Calculated properties

* PrFeCo$_3$B in P6/mmm: DFT-PBE atomic volume 13.1 Å³ per atom
* B20 PtAl in P2$_1$3, external pressure of 2 GPa: MACE-MPA-0 (machine-learned potential) atomic volume 14.5 Å³ per atom
* Te$_{11}$Se in C2, (001) biaxial strain, ε = +1%: DFT-PBEsol atomic volume 31.7 Å³ per atom
* ZnS (zinc sulfide) in P3m1: PET-MAD-S 1.6+D3(BJ) (machine-learned potential) atomic volume 26.6 Å³ per atom; vs measured: ZnS (16-layer polytype, P63mc): volume = 19.78 Å³/atom (diffraction)